{"formula": "UMg2Au2", "sg": "I4/mmm, #139", "xc": "PBE", "net magnetization [μ_B/atom]": 0.00}
{"formula": "beta-LiFePO4", "xc": "PBE", "density ρ [g cm⁻³]": 3.64, "formation energy with respect to competing phases [meV atom⁻¹]": 39, "energy of cohesion [eV/atom]": 5.13, "DOS at EF [per eV per atom]": 0.33, "lab value": "LiFePO4 (olivine, Pnma): density 3.6 g/cm³ (theoretical (X-ray) density)"}
{"formula": "CeCrFeB6", "sg": "Imm2, #44", "xc": "r2SCAN", "max. atomic moment [μB]": 1.61, "magnetic polarization J [T]": 0.00, "Fermi-level spin polarization magnitude [%]": 0.0, "energy advantage of parallel spin alignment over the best alternative arrangement [meV per magnetic atom]": -11}
{"formula": "CoO(OH)", "sg": "Pmn21", "xc": "PBE0", "cell volume per atom [Å³ per atom]": 6.8, "lab value": "CoO(OH) (P63/mmc): volume 7.77 Å³/atom (diffraction)"}
{"formula": "Ra3As2S8", "sg": "C2/c, #15", "xc": "r2SCAN", "net magnetization [μ_B/atom]": 0.00}
{"formula": "Cs4Ni2Co2O9", "sg": "P-3m1", "xc": "r2SCAN", "calculated bandgap [eV]": 1.00}
{"formula": "Sr2NCl", "sg": "R-3m, #166", "xc": "r2SCAN", "density ρ [g cm⁻³]": 4.05, "formation energy with respect to competing phases [meV atom⁻¹]": -95, "energy of cohesion [eV/atom]": 4.10}
{"formula": "KPtTe2", "sg": "C2/m, #12", "xc": "r2SCAN+rVV10", "density ρ [g cm⁻³]": 6.81, "formation energy with respect to competing phases [meV atom⁻¹]": 52, "energy of cohesion [eV/atom]": 3.70}
{"formula": "CaHo2S4", "sg": "Pnma, #62", "xc": "r2SCANh", "remark": "4f levels left out", "calculated lowest direct bandgap [eV]": 2.47}
{"formula": "FeCr2O4", "sg": "Cmcm", "xc": "r2SCAN+U", "density ρ [g cm⁻³]": 5.55, "lab value": "FeCr2O4 (spinel, Fd-3m): density 5.054 g/cm³ (X-ray)"}
{"formula": "MgZnS2", "sg": "P3m1, #156", "xc": "PBE", "net magnetization [μ_B/atom]": 0.00}
{"formula": "NiPdGe2", "sg": "P2_1/m, #11", "xc": "r2SCAN", "ΔEf [eV/atom]": -0.32}